First-principles data

Calculations on CrTh(PO4)2 [P-1] with r2SCAN+U yield a ρ_calc of 5.59 g/cm³ and a decomposition energy ΔEd (compound minus competing phases) of 47 meV atom⁻¹.

With r2SCAN meta-GGA, we obtain for Li4MnO3 [Cm] a ΔHf of -1.93 eV per atom.

With r2SCAN meta-GGA, we obtain for CsAgH2 [I-42d] a ρ_calc of 5.15 g/cm³, a decomposition energy ΔEd (compound minus competing phases) of 2 meV atom⁻¹ and a cohesive energy Ec of 2.19 eV per atom.

Calculations on YbIr [Pm-3m] with DFT (PBE) yield a ΔHf of -0.41 eV per atom.

With r2SCAN+rVV10, we obtain for InSnTe [R-3m] a ρ_calc of 5.58 g/cm³, a decomposition energy ΔEd (compound minus competing phases) of 16 meV atom⁻¹ and a cohesive energy Ec of 3.15 eV per atom.

With r2SCAN meta-GGA, we obtain for KNa2Cd3P3 [P63/mcm] a total magnetic moment per atom of 0.00 μB per atom.

With r2SCAN meta-GGA, we obtain for GdCuF6 [I4/m] a total magnetic moment per atom of 0.62 μB per atom.

Calculations on half-Heusler HfCoBi [F-43m] with r2SCAN meta-GGA yield a ρ_calc of 12.74 g/cm³, a decomposition energy ΔEd (compound minus competing phases) of -47 meV atom⁻¹ and a cohesive energy Ec of 4.78 eV per atom.

Calculations on PbBeF4 [P3221] with DFT (PBE) yield a total magnetic moment per atom of 0.00 μB per atom.

Calculations on Te2Cl [C2/m] with r2SCAN+D4 yield a total magnetic moment per atom of 0.00 μB per atom.

Calculations on KNaLaNbO5 [P4/nmm] with r2SCAN meta-GGA yield a total magnetic moment per atom of 0.00 μB per atom.

Calculations on Tl4TiSe4 [P21/c] with r2SCAN+rVV10 yield a ΔHf of -0.76 eV per atom.

Calculations on Na2BaSn [P63/mmc] with r2SCAN+rVV10 yield a total magnetic moment per atom of 0.00 μB per atom.

With r2SCAN+rVV10, we obtain for α-V2O5 [Pmmn] a calculated band-gap energy of 2.05 eV. Experiment gives it an optical gap of 2.11 eV (orthorhombic Pmmn, powder, 300 K, UV-vis diffuse reflectance).

Calculations on Rb3Ca2Br6F [I4/mmm] with r2SCAN+rVV10 yield a K0 of 21 GPa.

Calculations on GaSe [P63mc] with DFT (PBE) yield a total magnetic moment per atom of 0.00 μB per atom.

Calculations on SrRu2O6 [P-31m] with HSE06 hybrid DFT yield a calculated band-gap energy of 2.35 eV. In the lab, SrRu2O6 (P-31m) shows a band gap of 0.4 eV (single crystal, 10 K, Ru L3 RIXS).

With r2SCAN with independent particles and HSE06's gap, at 589 nm, we obtain for Na2MgF4 [Pbam] (gap: HSE06, wavelength: 589, thickness: 500) a real part of the refractive index at 589 nm (provided the direct gap exceeds the photon energy) of 1.35 and a Δn at 589 nm (for hν < direct Eg) of 0.005.

With r2SCAN meta-GGA, we obtain for Sb3O4Cl [P2/c] a total magnetic moment per atom of 0.00 μB per atom.

With r2SCAN+rVV10, we obtain for Tl4(SeO3)(SeO4) [Cm] a ρ_calc of 7.44 g/cm³ and a cohesive energy Ec of 3.60 eV per atom.

Calculations on BaFe3Ti4O12 [Im-3] with r2SCAN+U yield a ΔHf of -2.73 eV per atom.

With the RPA on formation and cohesion (on PBEsol's orbitals), we obtain for β-TeO3 a RPA energy of formation ΔEf of -0.91 eV per atom and a RPA cohesive energy of 3.25 eV per atom. Measurements on it find a formation enthalpy of -352 kJ/mol.

With r2SCAN meta-GGA, we obtain for LiHB2O4 [P21] a ρ_calc of 2.75 g/cm³, a decomposition energy ΔEd (compound minus competing phases) of 46 meV atom⁻¹ and a cohesive energy Ec of 5.69 eV per atom.

With r2SCAN meta-GGA, we obtain for Ba2LuO3Cl [P4/nmm] a ρ_calc of 6.36 g/cm³, a decomposition energy ΔEd (compound minus competing phases) of -16 meV atom⁻¹ and a cohesive energy Ec of 5.88 eV per atom.